Simulation summary

magnesium metasilicate (MgSiO3) (#67) by r2SCAN -> volume 13.9 Å³/atom; vs measured: MgSiO3 (Pbca): volume = 10.39 Å³/atom (diffraction)
TiVF6 (Fm-3m) by r²SCANh -> volume 14.8 Å³/atom